- Ca3V2O8 (space group C2/m): HSE06 enthalpy of formation -2.9 eV/atom [observed: Ca3V2O8 (R3c): formation enthalpy = -3782.5 kJ/mol, or -3.0156 eV/atom (298 K)]
- HfO4Sn (space group Cmmm), temperature: 300, grain: 20: r²SCAN maximum directional lattice thermal conductivity at 300 K from the Boltzmann transport equation with r2SCAN 46.55 W/(m·K), average lattice thermal conductivity κL at 300 K without isotope scattering (Boltzmann transport equation, r2SCAN) 33.56 W/(m·K), four-phonon scattering fraction for heat-carrying modes at 300 K from the Boltzmann transport equation with r2SCAN 4.0 %, r2SCAN BTE mean free path Λ50 at 50% thermal conductivity accumulation at 300 K 75.1 nm, a-axis lattice thermal conductivity at 300 K (r2SCAN, phonon BTE) 25.33 W/(m·K), phonon thermal conductivity along b at 300 K from r²SCAN Boltzmann transport calculations 26.92 W/(m·K)
- vanadium disilicide (VSi2) (space group Ccce): r²SCAN volume 12 A^3/atom [observed: VSi2 (P6422): volume = 12.82 Å³/atom (diffraction)]
- As7LiNa6S14Sc14(01-12) surface (space group R-3): r²SCAN+rVV10 surface energy γ 0.9 J m-2
- Ag2NiTeO6 (space group Imma): r²SCAN+U enthalpy of formation -0.7 eV/atom
- vanadium pentoxide (V2O5) (space group P2_1/m), temperature: 300: Boltzmann equation in PET-MAD, on a structure that the potential relaxed and DFT didn't cutoff MFP giving half of the total lattice thermal conductivity at 300 K by the BTE with a machine-learned force field 12.3 nm
- VTcN4H4 (space group Pbcm): r²SCAN+rVV10 net spin moment 0.0 μB/atom
- AlN4Zr6 (space group Cmcm): r²SCAN net spin moment 0.0 μB/atom
- marcasite-type As2Os(101) surface: r²SCAN vacuum work function 5.0 eV
- Th3P4-type As4Th3: HSE06 computed Eg (direct) 0.78 eV, computed energy gap including spin-orbit interaction 0.43 eV, mass density 9.52 g cm⁻³, decomposition energy (negative if stable) -113 meV atom⁻¹ [observed: band gap = 0.39 eV (experimental value quoted from Schoenes et al.), band gap = 0.43 eV (experimental value quoted from the Gmelin handbook)]
- Ta2Ir2GaAs (space group I-42d): HSE06 net spin moment 0.0 μB/atom
- ordered Hf0.5Zr0.5N (space group R-3m): r²SCAN K0 270 GPa